Calculated properties

Hf5O2(100) (space group C2/c)
functional: r²SCAN
work function Φ: 3.43 eV

Os2TmSi2 (space group I4/mmm)
functional: r²SCAN
crystallographic density Dx: 12.28 g cm⁻³
energy relative to the most stable decomposition products: -104 meV per atom
N(EF): 0.53 per eV per atom

Ta3ScN4 (space group Pm-3m)
functional: r²SCAN
crystallographic density Dx: 12.54 g cm⁻³
cohesion energy: 7.21 eV/atom
N(EF): 0.376 per eV per atom

La5Pb3C (space group P63/mcm), (11-20) surface
functional: r²SCAN
surface energy σ: 0.83 J/m2

cubic cadmium telluride
functional: r²SCAN
ion-clamped dielectric constant (r²SCAN): 7.47
experimental value: electronic permittivity 7.21

WGd6O12(0001) (space group R-3)
functional: r2SCAN+rVV10
E_vac − E_CBM (semilocal DFT): 2.83 eV
ionisation potential from a semi-local functional: 6.03 eV

Ca3La3GaSi2 (space group P-62m)
functional: r2SCAN+rVV10
formation energy: -0.47 eV/atom

Al4NiMg(150) (space group Cmcm), ISPIN = 1
functional: r²SCAN
surface energy σ: 1.20 J/m2

Al4Co (space group Cmmm), interstitial nitrogen (N_{i})
functional: MS2
binding energy of a single interstitial N atom: 0.97 eV
effective volume of one added nitrogen atom: 13.9 Å^3
change in total magnetization of the cell upon insertion of one N atom: 0.00 μ_B

Al2Pd8Sb (space group C2/m)
functional: r²SCAN
average volume per atom: 15.3 Å³/atom

Sr3B2S6 (space group C2/c)
functional: r2SCANh
average volume per atom: 23.4 Å³/atom
experimental value: volume 23.05 Å³/atom (diffraction)

Ge2SeS (space group P21/m), neutral S vacancy, S-rich
functional: r²SCAN
E_form: 2.47 eV